DFT results

| Formula | Symmetry | Case | experiment | Functional | Remark | Calculated band gap [eV] |
|---|---|---|---|---|---|---|
| Li2Ge2O5 | Ccc2, orthorhombic | - | - | HSE06@PBE | - | 5.3 |
| Ba2ZrPbO6 | Fm-3m, cubic | +1.5% (111) biaxial strain, out-of-plane dimension fixed | - | PBE0@PBE | - | 4.3 |
| YScSi2O7 | C2, monoclinic | -1% uniaxial deformation along [100] | - | hybrid DFT (HSE06) | - | 6.7 |
| ordered Al0.75In0.25P | P-43m, cubic | -1% uniaxial deformation along [001] | - | B3LYP | - | 3.0 |
| WVTe4 | - | sheet | - | DFT (r2SCAN) | - | 0.0 |
| MoSeTe | R3m, rhombohedral | +2.25% shear deformation between [1-100] and [11-20] | - | B3LYP | - | 1.5 |
| InGa5P3As3 | Pm, monoclinic | - | - | HSE06@PBE | - | 1.6 |
| SnSiCS | - | sheet | - | hybrid DFT (HSE06) | - | 1.1 |
| Cr2O3 | R-3c | - | band gap 3.3 eV (mostly optical) | DFT (PBEsol) | doubtful | 1.5 |
| MgZn5O6 | Cm, monoclinic | -0.8% equibiaxial strain in (001) | - | DFT (r2SCAN) | - | 1.5 |
| LaTiNO2 | Pmma, orthorhombic | - | - | DFT (PBE) | - | 0.9 |
| WMoS4 | P-3m1 | +1% biaxial strain in the (0001) plane, other dimensions held | unstrained WMoS4 (alloy, P63/mmc): band gap 1.4 eV (photoluminescence at ambient conditions) | DFT (LDA) | - | 0.7 |
| Pt3Cd3Ga2 | Pmm2, orthorhombic | - | - | LAK | - | 0.0 |
| K3VO4 | I-42m, tetragonal | - | - | HSE06+D3(BJ) | - | 5.2 |
| BP | P-6m2, hexagonal | +1% equibiaxial strain in (0001) | unstrained BP (F-43m): band gap 2.0 eV (298 K) | GFN1-xTB (tight binding) | - | 0.7 |
| rocksalt GeC | - | - | - | rSCAN | - | 0.0 |